Calculated properties

Crystal & Space group & System & measured & Method & Remark & Result \\
\hline
defect chalcopyrite zinc thiogallate & I-4, no. 82 & +1% uniaxial deformation along [100] & - & r²SCAN & - & theoretical band-gap energy 2.91 eV \\
Ge3SSe2 & I4/mmm, no. 139 & - & - & PET-OMat-S (machine-learned potential) & - & mean atomic volume 21.9 Å³ per atom \\
InScO3 & R32 & +2.25% shear strain between [1-100] and [0001] & - & PBEsol & - & ⟨d_NN⟩ 2.092 angstrom; smallest first-neighbour distance of indium 2.114 angstrom; longest In bond length in the first coordination shell 2.296 angstrom \\
cesium lithium chromate & F-43m, no. 216 & -3% biaxial strain parallel to (111) & - & HSEsol & - & theoretical band-gap energy 4.04 eV \\
BaHfO6SnSr & Pmmm, no. 47 & - & - & r2SCAN+rVV10 & - & effective mass of electrons 0.36 m_0 \\
TiSnS3Se & - & sheet & - & LDA & - & DOS within ~0.2 eV of E_F 0.190 states/eV per atom \\
wurtzite magnesium oxide & - & - & MgO (rocksalt, Fm-3m): highest zone-centre phonon = 396 cm⁻¹ (single crystal, 300 K, infrared spectroscopic ellipsometry) & PET-OMat-S (machine-learned potential) & without LO-TO splitting & highest Γ-point phonon frequency 516 1/cm \\
antifluorite diiridium phosphide & - & - & volume = 14.19 Å³/atom (diffraction) & PBEsol & - & mean atomic volume 14.2 Å³ per atom \\
HfO6RuSr2 & I4/m, no. 87 & uniaxially strained by +2.4% along [100], zero transverse strain & - & PBEsol & - & magnetization M 0.20 μ_B/atom \\
silicon carbide & P63/mmc, no. 194 & - & SiC (3C, F-43m): formation enthalpy = -62.7 kJ/mol (298 K) & LDA & - & formation enthalpy 0.36 eV atom⁻¹ \\
NiAs-type barium oxide & P63/mmc, no. 194 & - & BaO (NaCl type, Fm-3m): smallest direct gap = 3.98 eV (single crystal, 2 K, direct gap at X point) & B3PW91 & - & theoretical E_g^dir 4.010 eV \\
AuC2MnO6 & R-3, no. 148 & under an applied pressure of 10 GPa & - & MACE-MPA-0 (machine-learned potential) & - & mean atomic volume 10.6 Å³ per atom \\